DFT results

Q: What does r²SCAN give for Mn2FeCo3P3 [Amm2, #38]?
A: The computed E_g is 0.00 eV.

Q: What does LDA give for the (110) facet of ZrPtSi [F-43m, #216] (film thickness 6.5 Å)?
A: The computed E_g is 0.00 eV.

Q: What does HSE06 give for the (110) facet of Ba2S3 [I4_1md, #109] (film thickness 4.3 Å)?
A: The computed E_g is 2.74 eV.

Task: estimate the HSE06@PBE result for a 2D form of Hf2ZrS6 [C2/m, #12] (1L).
Answer: computed E_g 2.10 eV

Task: estimate the r²SCAN result for the (100) facet of Ga2Al3P3As2 [Imm2, #44] (film thickness 7.9 Å).
Answer: computed E_g 1.64 eV

Task: estimate the HSE06 result for GeSb2S2Te2 [R3m, #160].
Answer: computed E_g 0.90 eV

Experiment gives bulk TaAl3 (I4/mmm) a band gap of 0 eV (metallic, no gap).
Task: estimate the LDA result for the (100) facet of D022 TaAl3 (film thickness 3.8 Å).
Answer: computed E_g 0.00 eV

Task: estimate the PBEsol result for Zr4CN [Cmmm].
Answer: computed E_g 0.00 eV

Task: estimate the optB88-vdW result for the (110) facet of Ru2PtNi [Pmmm, #47] (film thickness 4.3 Å).
Answer: computed E_g 0.00 eV

Measurements on bulk Al2O3 (θ, C2/m) find a band gap of 7.4 eV.
Task: estimate the PBE result for the (110) facet of theta-Al2O3 [C2/m, #12] (film thickness 8.6 Å).
Answer: computed E_g 3.17 eV

Q: What does HSE06+D3(BJ)-ATM give for Li8SO3 [Pm-3m]?
A: The computed E_g is 4.66 eV.

Q: What does PBE give for the (010) facet of Al6As5P [Cm, #8] (film thickness 12.1 Å)?
A: The computed E_g is 1.06 eV.

Task: estimate the HSE06@PBE result for the (11-20) facet of NaLaO2 [R-3m, #166] (film thickness 5.4 Å).
Answer: computed E_g 3.11 eV

When bulk Ge2Sb2Te5 (amorphous) is measured, the optical gap is 0.7 eV (optical absorption).
Q: What does HSE06 give for the (100) surface of Ge2Sb2Te5 [P-1] (10.2 Å film)?
A: The computed E_g is 0.44 eV.

Q: What does HSE06 give for RbKAl2F8 [Cmmm, #65]?
A: The computed E_g is 9.44 eV.

Q: What does r²SCAN give for the (10-10) facet of NbMo2 [P-3m1, #164] (film thickness 7.7 Å)?
A: The computed E_g is 0.00 eV.

Task: estimate the HSE06 result for the (11-20) facet of HgCd2S2Se [P3m1, #156] (film thickness 8.4 Å).
Answer: computed E_g 2.13 eV

Task: estimate the PBE result for the (11-20) facet of InAl2Sb3 [P3m1, #156] (film thickness 6.6 Å) (remark: doubtful: the gap is so narrow that the bands may be crossed or inverted).
Answer: computed E_g 0.02 eV

Q: What does PBE give for the (11-20) facet of Li2Pt [P6/mmm, #191] (film thickness 8.3 Å)?
A: The computed E_g is 0.00 eV.

Q: What does PBEsol give for CaMgZn2Sn2Se8 [C2, #5]?
A: The computed E_g is 1.30 eV.

As measured, bulk GaP (F-43m) has a band gap of 2.26 eV (300 K).
Q: What does HSE06@PBE give for the (110) facet of zincblende GaP (film thickness 11.7 Å)?
A: The computed E_g is 1.84 eV.

Measurements on bulk Bi (R-3m) find a smallest direct gap of 0.01 eV (semimetal, gap at L point, approximate).
Q: What does WC give for the (0001) surface of rhombohedral Bi [R-3m] (19.2 Å film)?
A: The computed E_g is 0.00 eV.

Task: estimate the PBE result for Mo2WFe3Ge2 [Pmm2, #25].
Answer: computed E_g 0.00 eV

Q: What does PBE give for the (001) facet of ZrGeO4 [I4_1/a, #88] (film thickness 8.0 Å)?
A: The computed E_g is 3.64 eV.

Task: estimate the PBEsol result for MgCd2Zn3O6 [Pmmm, #47] (remark: doubtful: the gap is so narrow that the bands may be crossed or inverted).
Answer: computed E_g 0.10 eV

Q: What does PBE give for Na3ClI2 [P-3m1, #164]?
A: The computed E_g is 3.30 eV.

Q: What does vdW-DF-cx give for Sc3AlN4 [C2/m, #12]?
A: The computed E_g is 0.30 eV.

When bulk LaCl3 (P63/m) is measured, the optical gap is 6.53 eV (10 K, luminescence excitation spectrum).
Q: What does PW91 give for the (0001) facet of hexagonal LaCl3 (film thickness 4.4 Å)?
A: The computed E_g is 4.70 eV.

Task: estimate the PBEsol result for Ca3ZnF8 [Pm-3m, #221].
Answer: computed E_g 5.02 eV

Q: What does TPSS give for Sc2AlInO6 [Cm, #8]?
A: The computed E_g is 3.59 eV.

Q: What does LDA give for a 2D form of BiSbSe3 [R3m, #160] (2L)?
A: The computed E_g is 0.35 eV.

As measured, bulk MgSe (zinc blende, F-43m) has a band gap of 4.05 eV (300 K).
Q: What does HSE06@PBE give for the (11-20) surface of wurtzite MgSe [P63mc] (4.2 Å film)?
A: The computed E_g is 4.01 eV.